Computed values

| Crystal | Symmetry | System | Functional | Remark | Result | expt. |
|---|---|---|---|---|---|---|
| dimagnesium tricarbide | #58 | substitutional Na impurity at the Mg site, substituted fraction x = 1/16 | HSE | - | computed max. energy gap near EF 2.041 eV; computed energy of the lowest unoccupied state relative to the highest occupied state 0.000 eV | - |
| Cu2CdSiS4 | I-42m | Bi substituting for Cd, 1 in 5 | r²SCAN | - | computed max. energy gap near EF 0.752 eV; computed energy of the lowest unoccupied state relative to the highest occupied state 0.752 eV | undoped Cu2CdSiS4 (Pmn21): optical gap 2.52 eV (at an unstated temperature, by diffuse reflectance spectroscopy) |
| SnGe₂Si₃N₈ | #160 | substitutional Pb impurity at the Ge site (4-fold site), substituted fraction x = 1/4 | GGA-PBEsol | - | computed max. energy gap near EF 1.534 eV; computed energy of the lowest unoccupied state relative to the highest occupied state 1.534 eV | - |
| ScCu2InO4 | C2/m | Ni substituting for Cu (site 2 of 3), 1 in 8 | HISS | - | computed max. energy gap near EF 2.901 eV; computed energy of the lowest unoccupied state relative to the highest occupied state 2.901 eV; M_tot per cell 1 μB; maximum site-projected spin moment 0.982 μB | - |
| LN-type zinc metatitanate | - | - | HSE | - | computed max. energy gap near EF 4.644 eV; computed energy of the lowest unoccupied state relative to the highest occupied state 4.644 eV | ZnTiO3 (R-3): band gap 3.1 eV |
| Mg₂GaPN₄ | #31 | - | GGA-PBEsol | - | computed max. energy gap near EF 2.538 eV; computed energy of the lowest unoccupied state relative to the highest occupied state 2.538 eV | - |
| rhombohedral LaAlO3 | R-3c | Ta substituting for La, 1 in 8 | HSE | - | computed max. energy gap near EF 3.786 eV; computed energy of the lowest unoccupied state relative to the highest occupied state 1.407 eV; M_tot per cell 2 μB; maximum site-projected spin moment 1.395 μB | undoped LaAlO3 (perovskite, R-3c): band gap 5.6 eV |
| barium hydride nitride | #160 | substitutional O impurity at the N site, substituted fraction x = 1/7 | HSE | - | computed max. energy gap near EF 2.233 eV; computed energy of the lowest unoccupied state relative to the highest occupied state 0.000 eV | - |
| SnGe₂Te₃ | #8 | - | HSE | - | computed max. energy gap near EF 0.653 eV; computed energy of the lowest unoccupied state relative to the highest occupied state 0.653 eV | - |
| strontium metasilicate | #221 | substitutional Ca impurity at the Sr site, substituted fraction x = 1/8 | vdW-DF-cx | - | computed max. energy gap near EF 3.080 eV; computed energy of the lowest unoccupied state relative to the highest occupied state 3.080 eV | - |
| Zn8SSe7 | P1 | Fe substituting for Zn (site 3 of 6), 1 in 24 | HSE | - | computed max. energy gap near EF 2.410 eV; computed energy of the lowest unoccupied state relative to the highest occupied state 2.410 eV; M_tot per cell 4 μB; maximum site-projected spin moment 3.588 μB | - |
| SrTiF5 | C2/c | - | AM05 | - | computed max. energy gap near EF 4.777 eV; computed energy of the lowest unoccupied state relative to the highest occupied state 0.142 eV | - |
| CaPS₃ | - | neutral antisite S on the P sublattice in a sheet, simulation box of 40 atoms | HSE | - | computed max. energy gap near EF 1.632 eV; computed energy of the lowest unoccupied state relative to the highest occupied state 1.451 eV; M_tot per cell 1 μB; maximum site-projected spin moment 0.150 μB | - |
| MgZn₅S₅Se | #156 | neutral antisite Se on the S sublattice (site 5 of 5), simulation box of 48 atoms | r²SCAN | - | computed max. energy gap near EF 2.215 eV; computed energy of the lowest unoccupied state relative to the highest occupied state 2.215 eV | - |
| In₂PAs | #8 | neutral antisite As on the P sublattice (site 1 of 2), simulation box of 32 atoms | HSE | - | computed max. energy gap near EF 0.803 eV; computed energy of the lowest unoccupied state relative to the highest occupied state 0.803 eV | - |
| AgNCO | #148 | - | BEEF-vdW | - | computed max. energy gap near EF 3.057 eV; computed energy of the lowest unoccupied state relative to the highest occupied state 3.057 eV | - |
| RbLiBr₂ | #71 | neutral Li vacancy, simulation box of 40 atoms | r2SCAN+D4 | - | computed max. energy gap near EF 4.277 eV; computed energy of the lowest unoccupied state relative to the highest occupied state 0.692 eV | - |
| CaSiN2 | I-42d | Ge substituting for Si, 1 in 16 | DFT-LDA | - | computed max. energy gap near EF 3.788 eV; computed energy of the lowest unoccupied state relative to the highest occupied state 3.788 eV | undoped CaSiN2 (orthorhombic, Pbca): optical gap 4.16 eV (approximate value, diffuse reflection spectrum) |
| Rb₂Li₂ZrTe₄ | #5 | - | vdW-DF-cx | - | computed max. energy gap near EF 1.579 eV; computed energy of the lowest unoccupied state relative to the highest occupied state 1.579 eV | - |
| sinoite (disilicon dinitride oxide) | - | substitutional Pd impurity at the Si site, substituted fraction x = 1/24 | DSH | doubtful | computed max. energy gap near EF 3.413 eV | - |
| Cs₂LiTlCl₆ | #225 | substitutional Na impurity at the Li site, substituted fraction x = 1/4 | DD-PBE0 | doubtful | computed max. energy gap near EF 3.910 eV | - |
| Rb₂PtH₄ | #136 | neutral Rb vacancy, simulation box of 56 atoms | GGA-PBEsol | - | computed max. energy gap near EF 3.487 eV; computed energy of the lowest unoccupied state relative to the highest occupied state 0.000 eV | - |
| MnHgC₄N₄S₄ | #82 | substitutional As impurity at the S site, substituted fraction x = 1/8 | HSE | doubtful | computed max. energy gap near EF 1.884 eV | - |
| In₂GaAl₄P₇ | #44 | neutral antisite Al on the In sublattice, simulation box of 28 atoms | vdW-DF-C09 | - | computed max. energy gap near EF 1.302 eV; computed energy of the lowest unoccupied state relative to the highest occupied state 1.302 eV | - |